First-principles data

CaV2O5 (Pmmn) by r²SCAN+U → computed Eg 1.69 eV
tetragonal Sr4Ti3O10 (I4/mmm) by DD-r²SCANH with spin-orbit coupling → computed Eg 3.93 eV [experiment: Sr4Ti3O10 (I4/mmm): band gap = 3.39 eV (film, 49.3 nm, in the basal plane, ellipsometry and reflectivity)]
tetragonal Sc4ZnS2 (I4/mmm) by r2SCAN → computed Eg 0.00 eV
2H-SnS2 (P-3m1) by HSE06 → computed Eg 2.06 eV [experiment: band gap = 2.2 eV (CdI2 type, berndtite)]